When TaN [No. 194] is calculated with LDA (remark: doubtful: it includes the strain energy of another functional's geometry), the heat of formation is -1.51 eV per atom. As measured, TaN (B35 type, P6/mmm) has a formation enthalpy of -59 kcal/mol (298 K). When CaGa4O7 [C2/c] is calculated with MACE-MPA-0 (machine-learned potential), the atomic volume is 14.1 Å³ per atom. In the lab, it shows a volume of 13.36 Å³/atom (diffraction). We ran SG4 on perovskite MgGeO3 [Pnma] and found that its atomic volume is 9.2 Å³ per atom. In experiments on MgGeO3 (C2/c), the volume is 10.88 Å³/atom (293 K, diffraction). When SiGe₇ [No. 115] (under an applied pressure of 3 GPa) is calculated with rSCAN, the atomic volume is 21.7 Å³ per atom. We ran PBEsol on Y2MnS4 [Cmc21] (spins alternating (001) planes) and found that its largest on-site spin moment is 4.090 μ_B and its total energy relative to the ferromagnetically initialized calculation is -9.20 meV per Mn atom. We ran r2SCAN on ZnSn₄PbSe₆ [No. 10] and found that its heat of formation is -0.44 eV per atom. We ran PBEsol on NpOSe [No. 129] and found that its atomic volume is 16.6 Å³ per atom. When NpOSe (P4/nmm) is measured, the volume is 17.31 Å³/atom (100 K, diffraction). When NiPdCo₂Fe₄ [No. 99] is calculated with MACE-MPA-0 (machine-learned potential) (remark: doubtful: it relaxed to a cell whose proportions differ from the given one's by over 8%), the atomic volume is 12.3 Å³ per atom. When C₁₀H₁₀O₂S₂ [No. 15] (ε_biax = +1.5% in the (010) plane, all other strains zero) is calculated with DD-r²SCANH, the calculated smallest valence-to-conduction band gap at the same k-point is 6.505 eV. We ran rev-vdW-DF2 on Se [No. 20] (ε = +1% along [100], all other strain components zero) and found that its mean nearest-neighbour (NN) spacing is 2.305 Å, its min. Se–1NN distance is 2.305 Å and its distance from Se to its farthest first-shell neighbor is 2.519 Å. When NiRhRu₄ [No. 156] (under an applied pressure of 7.5 GPa) is calculated with PBEsol, the DOS within ~0.2 eV of EF is 0.986 states/eV per atom. When MnPtTe [R3m] (-1.5% uniaxial strain along [1-100]) is calculated with PET-OMat-S (machine-learned potential), the atomic volume is 21.3 Å³ per atom. We ran PBEsol on Ni₄Co₂Fe₆Mn₃ [No. 2] (remark: doubtful) and found that its net spin moment is 0.70 μB/atom. When CuPbAsS₄ [No. 82] (ordering with I4̄ symmetry, 33% of pairs unlike) is calculated with PBEsol, the DOS within ~0.4 eV of EF is 0.492 states/eV per atom and the total energy with respect to the I4̄ configuration with 100% unlike-atom pairs is 74.03 meV atom⁻¹. When Ni₃Zn [No. 139] is calculated with r2SCAN (remark: doubtful: it includes the strain energy of another functional's geometry), the heat of formation is -0.10 eV per atom. When Mg₆FeGe₂ [No. 189] (ε_biax = -4.5% in the (112̄0) plane, all other strains zero) is calculated with PBEsol, the net spin moment is 0.16 μB/atom.